Simulation summary

crystal	symmetry	case	functional	remark	calculated band gap [eV]	expt.
half-Heusler CoMnTe	-	-	HSE06	-	0.00	-
Al$_3$Ni$_2$Ti	P4/mmm, tetragonal	at the lattice parameters of CoNi$_2$Al$_3$	r²SCAN+rVV10	-	0.00	-
F$_6$He$_2$MgTi	Fm$\bar{3}$m, cubic	-	r²SCAN0	-	8.01	-
BeHSbSr	P3m1, trigonal	-	DD-PBE0	-	1.98	-
In$_2$N$_7$Sc$_3$Y$_2$	R3m, rhombohedral	-1.5% (0001) biaxial strain	r2SCAN	-	0.95	-
ScTa$_5$	P$\bar{6}$2m, hexagonal	-	M06-SX	-	0.00	-
As$_3$S$_6$Sc	R3m, rhombohedral	at the lattice parameters of ScAs$_3$Se$_6$	DD-r²SCANH	-	1.02	-
BrH$_3$Si	Pmn2$_1$, orthorhombic	-	SG4	-	4.48	-
ordered Hf$_{0.5}$Zr$_{0.5}$SeTe	P$\bar{3}$m1, trigonal	-	HSE06+D3(BJ)	-	0.00	-
In2Al5As6Sb	R3m	-	sX-LDA	doubtful: the gap is so narrow that the bands may be crossed or inverted	0.03	-
BaKSb	F$\bar{4}$3m, cubic	-	HSE06	-	1.78	-
As$_3$B$_4$P	Cm, monoclinic	-	DD-r²SCANH	-	1.80	-
AgAu$_2$La$_4$Zn$_5$	Fmm2, orthorhombic	-	r2SCAN	-	0.00	-
MgHf2C	R-3m	-	HSE06	-	0.00	-
Sb2OSTe	C2/m	-	rVV10	-	0.41	-
N$_6$Ta$_2$TiV$_3$	P3m1, trigonal	-	LDA	-	0.00	-
Cu$_2$InSScSe$_3$	P1, triclinic	at the lattice parameters of Cu$_2$InAlSe$_3$S	HSE06	-	2.15	-
KLaO$_2$	P6$_3$/mmc, hexagonal	-	HSE06	-	5.26	-
BMg$_3$N$_3$	P4/mmm, tetragonal	+1% (001) biaxial strain	HSE06	-	1.14	-
Pt4S3Se5	P3m1	-	rVV10	-	0.00	-
KYSSe	R3m	-	WC	-	1.88	-
hexagonal MnCoGe	P63/mmc	+2.4% biaxial strain in the (10-10) plane, other dimensions held	PBEsol+DMFT	-	0.00	-
alpha-N$_4$Si$_3$	-	-	HSE06	-	6.14	optical gap 5.6 eV (powder, diffuse reflectance edge)
ordered Cs$_{0.25}$Rb$_{0.75}$NaSe$_{0.5}$Te$_{0.5}$	I4mm, tetragonal	-	HSE06	-	2.77	-
BaCaZn	P4/nmm, tetragonal	-	HSE06	-	0.00	-
In2PAs	P3m1	-	HSE06	-	0.84	-
Al$_5$Cr	P6$_3$22, hexagonal	at the lattice parameters of MoAl$_5$	HSE06	-	0.00	-
ordered Cd$_{0.875}$Hg$_{0.125}$Se	P3m1, trigonal	at the lattice parameters of Cd$_7$HgS$_8$	DD-PBE0	-	1.36	-
LiPbPdY	F$\bar{4}$3m, cubic	-	QSGW	-	0.44	-
AlPt$_3$Zr$_2$	R$\bar{3}$m, rhombohedral	-	HSE06	-	0.00	-
spinel ZnGa2O4	Fd-3m	+3% uniaxial strain along [110], other dimensions held	AM05	-	2.35	-
fluorite CaF$_2$	-	-2.25% uniaxial deformation along [111]	GW (G0W0@r²SCAN)	-	10.87	unstrained CaF2 (fluorite, Fm-3m): band gap 12.0 eV